According to GGA-PBEsol, Al3 As2 Ga1 Sb2 (P3m1, trigonal) has a min. optical phonon freq. at Γ (imag. as negative) of 41.22 1/cm.

At the SCAN+rVV10 level, Ga2 Ge1 N4 Zn1 (I-42m, tetragonal) shows a theoretical smallest valence-to-conduction band gap at the same k-point of 1.984 eV. Measurements on Ga2 Ge1 N4 Zn1 (alloy, P63mc) find a band gap of 3.02 eV.

At the GGA-PBEsol level, B3 P2 Sb1 (P-4m2, tetragonal) shows a volume of 13.5 Å3/atom.

At the r²SCAN level, Cs3 Po2 Ta1 Te2 (Fmm2, orthorhombic) shows a volume of 50.9 Å3/atom.

According to GGA-PBEsol, Ni1 O6 Si1 Y2 (R-3, rhombohedral) has a magnetic moment per atom of 0.20 μB/atom.

According to r²SCAN, Co2 Cu1 Hf1 (P4/mmm, tetragonal) has a magnetic moment per atom of 0.22 μB/atom.

According to GGA-PBEsol, Ge1 O4 Ti1 (I-4m2, tetragonal) has a min. optical phonon freq. at Γ (imag. as negative) of 187.9 1/cm, an orientation-averaged phonon thermal conductivity at 300 K of 20.58 W/m·K, a κL (⊥ c, 300 K) of 23.20 W/m·K, a c-axis lattice thermal conductivity at 300 K of 15.35 W/m·K and an isotopically pure lattice thermal conductivity κ_pure at 300 K, averaged over x, y and z of 20.93 W/m·K.

According to r²SCAN, MoAu (P21/m) has an average Mo-site bond length (12 nearest neighbors) of 2.863 angstrom.

According to RPA@r²SCAN, Ag1 Pt1 Y2 (Fm-3m, cubic) has a heat of formation of -0.77 eV/atom.

According to GGA-PBEsol, LaSc3O6 (R3) has a heat of formation of -3.56 eV/atom.

At the optPBE-vdW level, Nb1 Ru4 Ta1 Ti2 (P4/mmm, tetragonal) shows a heat of formation of -0.51 eV/atom.

At the HISS level, rutile-type IrO2 shows a volume of 10.3 Å3/atom. Experimentally, it has a volume of 10.68 Å³/atom (diffraction).

At the r²SCAN+SOC level, L12 MnPd3 shows a magnetic moment per atom of 1.23 μB/atom.

According to OFR2, Sb1 Te1 Zn2 (Amm2, orthorhombic) has a volume of 22.7 Å3/atom.

At the r²SCAN level, F2 O1 Se2 Sr2 Zn2 (I4/mmm, tetragonal) (remark: without LO-TO splitting) shows an ω_max(Γ) of 418 1/cm.

According to PET-MAD-S 1.6 (machine-learned potential), Mo2 Ta1 W3 (Cmm2, orthorhombic) has a min. optical phonon freq. at Γ (imag. as negative) of 61.82 1/cm.

According to LDA, Ba1 Si1 Sr1 (Pnma, orthorhombic) (remark: without LO-TO splitting) has an ω_max(Γ) of 224 1/cm.

At the HSE level, Ba2 Ge1 O4 (Fddd, orthorhombic) shows a volume of 18.5 Å3/atom.

According to SevenNet-l3i5 (machine-learned potential), C2 V2 Zr1 (Immm, orthorhombic) has a heat of formation of -0.65 eV/atom.

At the LDA level, Ag1 Au1 Pd1 Zr1 (Pmmm, orthorhombic) shows a volume of 17.0 Å3/atom.

According to r²SCAN, Au1 Pd2 Zr1 (I4/mmm, tetragonal) (pressure: 10 GPa) has a ΔV/V of -4.835 %.

At the HSE12s level, Al3 In1 P1 Sb3 (R3m, rhombohedral) (lattice parameters set to GaAl3PSb3 values) shows a theoretical band gap of 1.15 eV.

At the rVV10 level, S2 Se4 Sn3 (P3m1, trigonal) (uniaxial strain ε = +1% along [0001]) shows a min. optical phonon freq. at Γ (imag. as negative) of 20.20 1/cm.

According to r²SCAN, AgMg2AlO4 (I-42m) has a min. optical phonon freq. at Γ (imag. as negative) of 98.85 1/cm.

According to GGA-PBEsol, Al3 In1 P2 Sb2 (P3m1, trigonal) (uniaxial strain ε = +1.5% along [1-100]) (remark: doubtful: the gap is so narrow that the bands may be crossed or inverted) has a theoretical band gap of 0.03 eV.

At the DSH level, K2 Li1 Na1 Te2 (P-4m2, tetragonal) shows a theoretical band gap of 3.85 eV.

According to HSE, Sn3Ge2C (I-4m2) (-1% uniaxial strain along [001]) (remark: without LO-TO splitting) has an ω_max(Γ) of 464 1/cm.

At the PET-OMat-S (machine-learned potential) level, BaNa2Mg (Fm-3m) shows a heat of formation of 0.06 eV/atom.

At the GGA-PBEsol level, Ga1 S1 Se1 (Pmna, orthorhombic) (remark: doubtful: it relaxed to a cell whose proportions differ from the given one's by over 8%) shows a min. optical phonon freq. at Γ (imag. as negative) of 48.87 1/cm, a one-third of the trace of the high-frequency dielectric tensor of 8.499, an orientation-averaged phonon thermal conductivity at 300 K of 2.235 W/m·K, an isotopically pure lattice thermal conductivity κ_pure at 300 K, averaged over x, y and z of 2.254 W/m·K and a direction-averaged n(0) of 2.915.

At the GGA-PBEsol level, Cd2 Hg1 Se4 Zn1 (Cm, monoclinic) (biaxial ε∥ = -0.8%, (001) plane) shows a strain energy of 0.684 meV atom⁻¹ and a mean in-plane stress σ∥ (positive = tensile) of -0.514 GPa.

According to SCAN, C4 Mo1 Ta2 W1 (P3m1, trigonal) has a DOS near EF (about ±0.2 eV) of 0.584 states/eV per atom.

According to r²SCAN, As2 Ga3 In1 Sb2 (P3m1, trigonal) (remark: without LO-TO splitting) has an ω_max(Γ) of 249 1/cm.